Calculated properties

A-type Sc2O3 was studied in HSE06, where its calculated band gap equals 5.15 eV. When Sc2O3 (bixbyite, Ia-3) is measured, the band gap is 6.3 eV.
Within r²SCAN, cubic CdIn2S4 (remark: doubtful: it includes the strain energy of another functional's geometry) is found to have a formation energy of -0.84 eV per atom.
tetragonal KLaSn2O6 (No. 123) (-0.8% biaxial strain in the (100) plane) was studied in PBEsol, where its volume equals 13.2 Å³ per atom.
Within PET-MAD-S 1.6+D3(BJ) (machine-learned potential), monoclinic In8TeSSe6 (No. 8) (+1.6% biaxial strain in the (100) plane, other dimensions held) is found to have an energy relative to the unstrained cell of 4.320 meV/atom and a mean in-plane stress, positive in tension of 1.373 GPa.
Within PBE, monoclinic MgMnZnN3 (No. 9) (+2.4% biaxial strain in the (100) plane, other dimensions held) is found to have a calculated band gap of 0.00 eV.
monoclinic Y2GeSnO7 (No. 8) was studied in PBE, where its shear modulus (Hill average) equals 38.41 GPa, its Young's modulus (Hill average) equals 102.2 GPa, its Poisson's ratio (Hill average) equals 0.331, its longitudinal speed of sound in a polycrystal equals 5.665 km/s and its transverse speed of sound in a polycrystal equals 2.848 km/s.
Within LDA, GeSi2O6 (C2) is found to have a formation energy of -2.73 eV per atom.
Within LDA, alpha-NiS (+2% uniaxial strain along [1-100]) is found to have a calculated band gap of 0.00 eV. In experiments on unstrained NiS (hexagonal NiAs-type, low-temperature phase, P63/mmc), the band gap is 0.15 eV (single crystal, optical reflectivity).